DFT results

compound & symmetry & case & theory & calculated lowest direct band-gap energy E$_{dir}$ [eV] & observed \\
\hline
Ba$_{2}$PbSSe$_{3}$Sn & Pm & - & optB88-vdW & 1.331 & - \\
ordered Hg$_{0.25}$Cd$_{0.75}$S$_{0.5}$Te$_{0.5}$ & P3m1 & - & HSE12s & 0.575 & - \\
sodium indium phosphide (Na$_{3}$InP$_{2}$) & Ibam & (001)-plane biaxial strain: -3% & HSE & 1.593 & unstrained Na3InP2 (P21/c): band gap 1.37 eV (powder, UV-Vis reflectance) \\
gallium lead bromide (Ga$_{2}$PbBr$_{6}$) & R3 & (0001)-plane biaxial strain: -3% & rVV10 & 2.256 & - \\